First-principles data

Pd3Sn2S2 (I213, #199), neutral interstitial Sn (Sn_i), supercell size: 28 atoms by DFT-HSE06 -> average DOS within approximately ±0.4 eV of the Fermi level 0.285 states/eV per atom
Lu2S2Te (Immm, #71), (010)-oriented surface, 5.2 Å thin film by r2SCAN+D3(BJ)-ATM+SOC (remark: doubtful: it includes the strain energy of another functional's geometry) -> surface energy σ 0.51 J/m²
Ca2ZnO3 (Cmc21, #36), (100)-oriented surface, 11.2 Å thin film by DFT-r2SCAN -> surface energy σ 0.89 J/m²
NbAl (P4/nmm, #129) by DFT-HSE06 -> average DOS within approximately ±0.4 eV of the Fermi level 0.471 states/eV per atom
Ba3Ga5 (P63/mmc, #194), Y atom occupying a Ba lattice site (YBa) (18-fold site), substitution level 1/12 by DFT-HSE06 -> average DOS within approximately ±0.4 eV of the Fermi level 0.332 states/eV per atom
Mg3N2 (P63/mmc), (10-10) surface, 6.0 Å film by TASK -> calculated band gap 1.47 eV [measured: bulk Mg3N2 (Ia-3): band gap 2.8 eV]
Cu3Sn2Bi (P63/mmc) by MACE-MPA-0 (machine-learned potential) -> GH 21.35 GPa, isotropic Young's modulus in the Voigt–Reuss–Hill (VRH) scheme 57.84 GPa, single-crystal elastic constant C11 91.56 GPa, single-crystal elastic constant C12 64.93 GPa, single-crystal elastic constant C13 46.14 GPa, single-crystal elastic constant C33 99.87 GPa
In2Ga3P4As (Imm2, #44), (100)-oriented surface, 8.0 Å thin film by DFT-PBEsol -> calculated band gap 1.02 eV
Ta4Cr3C7 (R3) by DFT-r2SCAN -> formation energy per atom -0.42 eV atom⁻¹
half-Heusler MgPdSb (F-43m), Sn substituting for Sb, 12.5% Sn by DFT-PBEsol -> average DOS within approximately ±0.4 eV of the Fermi level 0.374 states/eV per atom
silver tetracyanoborate (P-43m, #215), Lu atom occupying an Ag lattice site (LuAg), substitution level 1/4 by DD-PBE0 (remark: doubtful: differences from other cells or methods may come from unequal k-meshes, smearings or other settings) -> largest local spin magnetic moment μ_spin 0.281 μB
ZrAgAl (P-6m2, #187) by SevenNet-0 (machine-learned potential) (remark: doubtful: it relaxed to a cell whose proportions differ from the given one's by over 8%) -> single-crystal elastic constant C44 37.18 GPa, ν (Hill average) 0.365, longitudinal acoustic velocity (polycrystalline average) 4.642 km/s, transverse elastic wave velocity in the polycrystal 2.142 km/s, Debye characteristic temperature from elastic data 269.1 K
TiPtS3Se (Cm), neutral Ti-on-Pt antisite, 36-atom cell, from the pure elements by DFT (LDA) (remark: doubtful: it includes the strain energy of another functional's geometry) -> E_f -2.90 eV
PtAg5 (P-62m, #189) by PET-OMAD-S (machine-learned potential) -> atomic volume 16.3 Å³ per atom
In5PAsSb3 (Imm2, #44), (010)-oriented surface, 8.9 Å thin film by r2SCAN+SOC (remark: doubtful: it includes the strain energy of another functional's geometry) -> surface energy σ 0.47 J/m²
Ge2SeTe (Pmc21, #26) by MS2 (remark: doubtful: it includes the strain energy of another functional's geometry) -> formation energy per atom -0.09 eV atom⁻¹